Simulation summary

PBEsol gives SiGa (space group I-4m2) a DOS within ~0.2 eV of EF of 0.417 states/eV per atom and an average electron speed at the Fermi level of 11.83 10⁵ m/s.
r2SCAN gives Ta8CN7 (space group Pm) (uniaxial [100] strain of -1.5%) a DOS within ~0.4 eV of EF of 0.235 states/eV per atom, an E_strain of 2.600 meV/atom and a uniaxial stress (tension positive) of -4.097 GPa.
PBEsol gives Ga3AlP3Sb (space group P3m1) ((10-10) plane strained biaxially by +1.5%) an E_strain of 4.025 meV/atom and a direction-averaged in-plane stress σip (positive for tension) of 2.137 GPa.
PBEsol predicts that ScAl2GaO6 (space group R3) has a shear modulus (VRH average) of 103.9 GPa, a Young's modulus (Voigt–Reuss–Hill average) of 268.2 GPa, a c11 of 384.8 GPa, a c12 of 168.2 GPa and a c13 of 121.3 GPa.
r2SCAN predicts that rock salt silver(I) bromide (space group Fm-3m) has a melting temperature Tm of 434.9 K. When it is measured, the melting point is 429 °C.
PBE gives η2-AlCu ((001) plane strained biaxially by +2.4%) a DOS within ~0.2 eV of EF of 0.215 states/eV per atom.
MACE-MPA-0 (machine-learned potential) predicts that Mg2PCl (space group R3m) has a bulk elastic modulus of 31 GPa.
PBEsol predicts that SnGe9 (space group Imm2) (uniaxial strain ∥ [100]: +2.25%, transverse dimensions constant) has a DOS within ~0.2 eV of EF of 0.037 states/eV per atom, an E_strain of 4.337 meV/atom and a uniaxial stress (tension positive) of 2.598 GPa.
r2SCAN predicts that Mn4AuNi3O12 (space group Im-3) has a net spin moment of 0.8 Bohr magnetons per atom.
rVV10 gives gallium(III) nitride (space group P-6m2) a mass per unit volume of 4.866 g/cm³, an average nearest-neighbor distance ⟨dNN⟩ of 1.871 Å, a unit-cell parameter a of 3.241 Å, a c of 6.284 Å and an average of the 3 shortest interatomic distances from the Ga site of 1.871 Å. Measurements on GaN (P63mc) find a density of 6.15 g/cm³ (298 K).
PET-MAD-S 1.6 (machine-learned potential) gives Pb4SSeTe2 (space group Pmm2) ((001) plane strained biaxially by +1.6%) an E_strain of 3.738 meV/atom and a direction-averaged in-plane stress σip (positive for tension) of 1.168 GPa.
PBE predicts that RbCu4S3 (space group P4/mmm) (strained +1.8% in shear between [110] and [001]) has a DOS within ~0.2 eV of EF of 0.517 states/eV per atom, an E_strain of 0.314 meV/atom and a shear stress σs of 0.325 GPa.
GFN1-xTB (tight binding) predicts that Ti4CN3 (space group Cmmm) (+1.2% uniaxial strain along [001]) has an E_strain of 1.384 meV/atom and a uniaxial stress (tension positive) of 3.468 GPa.
PBE predicts that PbCuO2 (space group P4/mmm) (remark: without LO-TO splitting) has a highest-frequency Γ mode without LO–TO splitting of 454 cm-1.
PBE gives ScNbZr2H6 (space group Amm2) (at 1.5 GPa) a DOS within ~0.2 eV of EF of 0.563 states/eV per atom.
RPBE+D3 predicts that trigonal Te (space group P3121) has a volume of 34 Å^3/atom. Experimentally, it has a volume of 33.77 Å³/atom (diffraction).